Computed values

At the r2SCAN+rVV10 level, the CuYSTe(100) surface [P2₁/c, no. 14] (thickness t = 12.4 Å) shows an electron affinity of 3.56 eV.
At the GGA-PBEsol level, a slab cut parallel to the (10-10) plane of iron diboride (t ≈ 10 Å, outermost Fe atoms replaced with Mn) shows a magnetic moment of 0.09 μB per atom.
According to DD-RSH-CAM, AgC4N3 [Ima2] has a calculated widest gap near the Fermi level of 6.257 eV and a calculated gap between filled and empty levels of 6.257 eV.
At the LDA level, a neutral titanium-on-iron antisite defect (Ti_Fe) in Al₂Pt₂FeMnTi₂ [P-4m2, no. 115] (32-atom simulation cell, with respect to the elemental phases) (remark: doubtful: it includes the strain energy of another functional's geometry) shows a formation energy of 0.78 eV.
According to r²SCAN, the Ba₂Se₃(001) surface [P-1, no. 2] (thickness t = 13.0 Å) has an ionization energy of 4.37 eV.
At the PET-MAD-S 1.6 (machine-learned potential) level, selenium substituting for tellurium (Se_Te) in Nb₅Te [C2/m, no. 12] (1 of 4 replaced) shows a substitution energy of -0.28 eV.
At the r²SCAN level, a neutral Zr vacancy (next to 1 Nb, 12 Zn and 3 Zr) in HfZr2NbZn8 [Cm] (36-atom cell) shows a mean outward shift of the defect site's first shell of neighbours of -0.021 Å and a largest shift of a host atom of 0.282 Å.
According to HSE, AlAu₂Ca [R-3m, no. 166] has a density of states within about 0.2 eV of the Fermi level of 0.374 states/eV per atom and a mean Fermi velocity of 9.418 10⁵ m/s.
According to LDA, a neutral Te-on-Cu antisite in CaScCuS2Te [Cmcm] (36-atom cell, from the pure elements) (remark: doubtful: it includes the strain energy of another functional's geometry) has a formation energy of 3.10 eV.
According to GFN1-xTB (tight binding), Pb₅STeSe₃ [Imm2, no. 44] has a volume of 26.4 Å³ per atom.
According to WC, Ga substituting for B in Ca2IrB [R3m] (1 in 13) has a density of states within about 0.4 eV of the Fermi level of 0.580 states/eV per atom.
At the r²SCAN level, a neutral Sn-on-Ca antisite in Ca2AgGa6Sn [P-4m2] (30-atom cell, from the pure elements) shows a formation energy of 2.90 eV.
According to mBEEF, a neutral vacant zirconium site (Va_Zr) in Zr₆NO [P-31c, no. 163] (32-atom simulation cell, with respect to the elemental phases) (remark: doubtful: it includes the strain energy of another functional's geometry) has a formation energy of 3.17 eV.
According to r²SCAN, D03 TbMg₃ has a volume of 24.3 Å³ per atom. Measurements on it find a volume of 24.27 Å³/atom (diffraction).
At the LDA level, the Zn₂AgSc₄Mg(11-20) surface [R-3m, no. 166] (thickness t = 7.2 Å) shows a work function of 3.22 eV.
According to r²SCAN, the calcium hafnate(0001) surface [R-3, no. 148] (thickness t = 10.1 Å) has a calculated band gap of 3.91 eV.
According to GGA-PBEsol, FeLaCN [P4/nmm, no. 129] has a volume of 11.9 Å³ per atom.
According to r²SCAN, Sc3RhCo2Ge3 [Amm2] has a density of states within about 0.2 eV of the Fermi level of 0.420 states/eV per atom.
At the r2SCAN+D3(BJ)-ATM+SOC level, Ga₅AlCu₂La₂ [Amm2, no. 38] shows a formation energy of -0.58 eV per atom.
According to vdW-DF-C09, VTaIn₆O₈ [Pmm2, no. 25] (remark: doubtful: the cell and its end members may not have kept one structure) has an energy of mixing from In3VO4 and In3TaO4 in the Imm2 structure of 3.468 meV/atom.
According to HSE, Sn3Se4 [C2/m] has a density of states within about 0.2 eV of the Fermi level of 0.337 states/eV per atom.
According to r²SCAN, Cu substituting for Mn in TaMnB4 [P6/mmm] (1 in 8) has a density of states within about 0.4 eV of the Fermi level of 0.244 states/eV per atom, a spin polarisation near the Fermi level of -1.30 %, a net spin moment of the cell of 3.645 μB and a largest spin moment on one atom of 2.609 μB.
According to r²SCAN, a neutral Ca vacancy in CaMgF4 [C2/c] (24-atom cell, from the pure elements) has a formation energy of 14.62 eV.
At the optPBE-vdW level, the PdCoZr₄(110) surface [P4/mcc, no. 124] (thickness t = 9.1 Å) shows a calculated band gap of 0.00 eV.
At the r²SCAN level, a (110) film of Au5CuBi4 (about 12 Å thick, with As for the outermost Bi) shows a density of states within about 0.2 eV of the Fermi level of 0.481 states/eV per atom.
According to GAM, aluminum substituting for lead (Al_Pb) in pyrite-type lead dioxide (1 of 16 replaced) (remark: doubtful: the cell isn't fully relaxed) has a net spin moment of the cell of 0.095 μB and a largest spin moment on one atom of 0.016 μB.
According to GGA-PBEsol, germanium substituting for indium (Ge_In) (site 2 of 3) in Al₂GaIn₃As₆ [Cm, no. 8] (1 of 9 replaced) has a substitution energy of 1.02 eV.
According to GGA-PBEsol, rhenium substituting for indium (Re_In) in Bi2Te3-type indium(III) telluride [R-3m, no. 166] (1 of 14 replaced) has a density of states within about 0.4 eV of the Fermi level of 0.387 states/eV per atom.
At the r²SCAN level, a neutral germanium-on-magnesium antisite defect (Ge_Mg) in MgYbGe [Pnma, no. 62] (24-atom simulation cell, with respect to the elemental phases) shows a formation energy of 0.79 eV.
At the r²SCAN level, the NbCaO₃(001) surface [Pnma, no. 62] (thickness t = 5.5 Å) shows a mean distance to the nearest neighbour of 2.015 Å, a distance between the film's outermost nuclei of 4.519 Å and a shortest distance between two atoms of 1.837 Å.
At the mBEEF level, the strontium peroxide(010) surface [C2/c, no. 15] (thickness t = 3.8 Å) (remark: doubtful: it includes the strain energy of another functional's geometry) shows a surface energy of 0.84 J/m².
At the PET-MAD-S 1.6 (machine-learned potential) level, ZnMgCa₂N [P4/mmm, no. 123] shows a volume of 20.4 Å³ per atom.